Simulation summary

formula & symmetry & theory & remark & result & experiment \\
\hline
CSi7 & R3 & GFN1-xTB (tight binding) & - & DOS within ~0.2 eV of E$_F$ 0.140 states/eV per atom & - \\
tetragonal BaCuGe$_3$ & I4mm, No. 107 & rev-vdW-DF2 & - & formation energy per atom -0.37 eV atom⁻¹ & - \\
monoclinic InHOSe & P2$_1$/m, No. 11 & r²SCAN & - & static relative permittivity 10.0 & - \\
cubic Cs$_2$NaInCl$_6$ & Fm$\bar{3}$m, No. 225 & GGA-PBEsol & without LO-TO splitting & highest optical phonon frequency at Γ 285 cm^-1 & highest zone-centre phonon 294.6 cm⁻¹ (single crystal, Raman spectroscopy) \\
PbMg3Zn2Se6 & Cm & r²SCAN & - & calculated bandgap energy 2.12 eV & - \\
Rb2ThAu2Te4 & C2/m & r²SCAN & - & direction-averaged hole mass m$_h$ (harmonic mean) 0.389 mₑ; isotropic shear modulus μ (Hill approximation) 7.40 GPa; Young's modulus E in the Hill approximation 19.65 GPa; Poisson's ratio (Hill) 0.327; isotropic aggregate V$_P$ 2.091 km s⁻¹ & - \\
tetragonal Hf$_5$Co & P4/mmm, No. 123 & PET-OMat-S (machine-learned potential) & - & isotropic shear modulus μ (Hill approximation) 45.66 GPa; Young's modulus E in the Hill approximation 119.7 GPa; elastic tensor component C$_{11}$ 186.1 GPa; elastic tensor component C$_{12}$ 61.18 GPa; elastic tensor component C$_{13}$ 81.95 GPa; elastic tensor component C$_{33}$ 133.3 GPa & - \\
beta-AgAlO$_2$ & - & HSE & - & calculated min. direct gap 2.604 eV & - \\